{"formula": "intermetallic Mn2ZrSn", "sg": "#225", "xc": "r2SCAN meta-GGA", "volume [A^3/atom]": 17.7}
{"formula": "CaHI", "sg": "#129", "xc": "vdW-DF-cx", "volume [A^3/atom]": 22.9, "experimental value": "volume 24.70 Å³/atom (diffraction)"}
{"formula": "FeTiF7", "sg": "Imma", "xc": "r2SCAN+U", "volume [A^3/atom]": 14.5}
{"formula": "cesium chromium vanadium fluoride (Cs2CrVF6)", "sg": "#12", "xc": "r2SCAN+U", "volume [A^3/atom]": 18.8}
{"formula": "Cr2CsNS2", "sg": "#25", "xc": "r2SCAN meta-GGA", "volume [A^3/atom]": 19.4}
{"formula": "rubidium palladium sulfide (Rb2PdS6)", "sg": "#12", "xc": "r2SCAN+rVV10", "volume [A^3/atom]": 25.2}
{"formula": "Tl2NiCoCl6", "sg": "P21/c", "xc": "r2SCAN+U+rVV10", "volume [A^3/atom]": 22.6}
{"formula": "calcium magnesium molybdenum oxide (Ca2MgMoO6)", "sg": "#146", "xc": "r2SCAN meta-GGA", "volume [A^3/atom]": 11.6}
{"formula": "intermetallic Zr2Al", "sg": "#70", "xc": "r2SCAN meta-GGA", "volume [A^3/atom]": 21.1}
{"formula": "KPdF6", "sg": "R-3", "xc": "r2SCAN meta-GGA", "volume [A^3/atom]": 14.0}
{"formula": "plumboselite (Pb3O2(SeO3))", "sg": "Cmc21", "xc": "r2SCAN+rVV10", "volume [A^3/atom]": 19.2, "experimental value": "volume 18.11 Å³/atom (diffraction)"}
{"formula": "BiOF", "sg": "#166", "xc": "r2SCAN+D4", "volume [A^3/atom]": 15.3, "experimental value": "BiOF (P4/nmm): volume 14.57 Å³/atom (diffraction)"}
{"formula": "intermetallic BaCaCu", "sg": "#63", "xc": "r2SCAN meta-GGA", "volume [A^3/atom]": 36.5}
{"formula": "LiClO4", "sg": "#9", "xc": "r2SCAN+rVV10", "volume [A^3/atom]": 12.1, "experimental value": "LiClO4 (Pnma): volume 11.91 Å³/atom (173 K, diffraction)"}
{"formula": "cesium silver phosphide (Cs3Ag3P2)", "sg": "#166", "xc": "r2SCAN+rVV10", "volume [A^3/atom]": 30.7}
{"formula": "Ni2Ag5Sb2O10", "sg": "#12", "xc": "r2SCAN+U", "volume [A^3/atom]": 13.9}
{"formula": "NH4VCl3", "sg": "Cmcm", "xc": "r2SCAN+rVV10", "volume [A^3/atom]": 13.7}
{"formula": "calcium mercury germanide (Ca2HgGe)", "sg": "#225", "xc": "r2SCAN meta-GGA", "volume [A^3/atom]": 25.2}
{"formula": "ordered NbI3.5Br0.5", "sg": "#7", "case": "non-spin-polarized", "xc": "r2SCAN+rVV10", "volume [A^3/atom]": 35.2}
{"formula": "sodium zinc hydride (Na2ZnH4)", "sg": "#70", "xc": "r2SCAN meta-GGA", "volume [A^3/atom]": 12.7}
{"formula": "hexagonal Na3P", "sg": "#194", "xc": "HSE06 hybrid DFT", "volume [A^3/atom]": 23.1, "experimental value": "volume 23.32 Å³/atom (165 K, diffraction)"}
{"formula": "sodium bismuth oxide (NaBiO2)", "sg": "#6", "xc": "HSE06+D3", "volume [A^3/atom]": 14.6, "experimental value": "NaBiO2 (C2/c): volume 15.60 Å³/atom (diffraction)"}
{"formula": "Cr2KOF5", "sg": "#123", "xc": "r2SCAN+U", "volume [A^3/atom]": 13.0}
{"formula": "intermetallic MgAgPb", "sg": "#216", "xc": "r2SCAN meta-GGA", "volume [A^3/atom]": 24.3}